Crystal & Space group & System & Method & Remark & Result & measured \\
\hline
ZrMo2Ga4 & I4/mmm & - & r²SCAN & - & elastic stiffness coefficient c$_{33}$ 321.7 GPa; elastic stiffness coefficient c$_{44}$ 47.85 GPa; ν$_{VRH}$ 0.295; speed of sound (longitudinal, polycrystalline) 5.673 km/s; S-wave velocity of the polycrystalline material 3.058 km/s; Debye temperature derived from elastic moduli 402.7 K & - \\
SmSeO3Cl & Pnma & (010) surface, 7.1 Å film & PBEsol & - & ⟨d$_{NN}$⟩ 1.978 angstrom; slab thickness d between the centres of the outermost atoms 6.081 angstrom; minimum atomic pair distance r$_{min}$ 1.699 angstrom & - \\
Au$_6$Ag$_5$Ge & Immm, #71 & (001) face, t$_{film}$ = 6.1 Å & PBEsol & - & surface energy per unit area 1.18 J m⁻² & - \\
Ca$_3$PdZn$_8$ & C2/m, #12 & (100) face, t$_{film}$ = 8.7 Å & r²SCAN+D3(BJ)-ATM & - & electronic DOS in a window of about ±0.2 eV centered on the Fermi energy 0.470 states/eV per atom & - \\
RhAu2Zn3 & P4/mmm & (110) surface, 8.6 Å film & LDA & - & work function 4.98 eV & - \\
CaLaAl$_2$Si$_2$ & P$\bar{3}$m1, #164 & - & HSE06 & - & electronic DOS in a window of about ±0.4 eV centered on the Fermi energy 0.336 states/eV per atom & - \\
Hf$_3$ZnP & Cmcm, #63 & - & PBEsol & - & formation enthalpy -0.60 eV/atom & - \\
Al$_4$NP$_2$As & Cm, #8 & neutral P vacancy (site 2 of 2), 32 atoms per supercell, pure elements as reference & PET-OMat-S (machine-learned potential) & - & E$_{form}$ 3.11 eV & - \\
HfCuZn & P31m & Mg substituting for Zn, 1 in 9 & LDA & doubtful: it includes the strain energy of another functional's geometry & substitutional energy 0.78 eV & - \\
cubic K$_2$GeF$_6$ & - & (110) face, t$_{film}$ = 11.6 Å & WC & doubtful: it includes the strain energy of another functional's geometry & surface energy per unit area 0.20 J m⁻² & - \\
Ca3PBr2Cl & P4/mmm & - & PET-OMAD-S (machine-learned potential) & - & Voigt–Reuss–Hill shear modulus 26.78 GPa; Young's modulus (Voigt–Reuss–Hill average) 65.07 GPa; max. Γ phonon freq. (computed cell) 248.5 cm^-1; alloy formation enthalpy from the Pm$\bar{3}$m parent compounds Ca$_3$PBr$_3$ and Ca$_3$PCl$_3$ 4.673 meV atom⁻¹; ν$_{VRH}$ 0.215; speed of sound (longitudinal, polycrystalline) 4.927 km/s & - \\
VMoC & P3m1, #156 & (11$\bar{2}$0) face, t$_{film}$ = 7.4 Å & r²SCAN & - & electronic DOS in a window of about ±0.2 eV centered on the Fermi energy 0.824 states/eV per atom & - \\
Cs$_2$GeBr$_6$ & Fm$\bar{3}$m, #225 & (110) face, t$_{film}$ = 15.1 Å & HISS+SOC & doubtful: it includes the strain energy of another functional's geometry & surface energy per unit area 0.09 J m⁻² & - \\
Ni3N & P6322 & Al substituting for Ni, 1 in 18 & r²SCAN & - & substitutional energy -0.80 eV & - \\
TiPdZn$_2$ & F$\bar{4}$3m, #216 & (110) face, t$_{film}$ = 8.6 Å & HSE06 & - & computed band gap 0.00 eV & - \\
B1 CdO & - & Gd replacing Cd, site fraction 1/16 & r²SCAN & - & electronic DOS in a window of about ±0.4 eV centered on the Fermi energy 0.038 states/eV per atom; near-E$_F$ spin polarization -0.02 %; net spin magnetic moment per cell 6.998 Bohr magnetons; maximum spin magnetic moment on a single atom 6.857 Bohr magnetons & - \\
Mo$_2$CSi & P$\bar{6}$m2, #187 & (11$\bar{2}$0) face, t$_{film}$ = 7.4 Å & r²SCAN+SOC & - & surface energy per unit area 2.49 J m⁻² & - \\
MgZn$_5$Se$_4$Te$_2$ & P31m, #157 & (10$\bar{1}$0) face, t$_{film}$ = 12.4 Å & HISS & - & CBM depth below vacuum 3.29 eV & - \\
Hf$_2$N$_2$O & P2$_1$/m, #11 & (010) face, t$_{film}$ = 3.4 Å & LDA & doubtful: it includes the strain energy of another functional's geometry & surface energy per unit area 1.58 J m⁻² & - \\
KTaO3 & Pm-3m & Pt substituting for Ta, 1 in 7 & PET-OMat-S (machine-learned potential) & - & substitutional energy 9.66 eV & - \\
1T-HfS2 & P-3m1 & - & r²SCAN+D3(BJ) & - & a-axis length 3.630 angstrom; unit-cell parameter c 5.878 angstrom & a = 3.63, c = 5.86 Å (1T layered) \\
Cu$_3$Se$_2$Cl$_2$ & I2$_1$3, #199 & - & WC & - & computed band gap 0.00 eV & - \\
Cs$_2$BaHg$_2$S$_4$ & C2/m, #12 & - & PBEsol & - & Debye temperature derived from elastic moduli 157.1 K & - \\
L12 Ni$_3$Sn & Pm$\bar{3}$m, #221 & Cr replacing Sn, site fraction 1/8 & HSE06 & doubtful: the cells may be in different spin or electronic states, so their differences needn't come from the stated change & substitutional energy -0.59 eV & - \\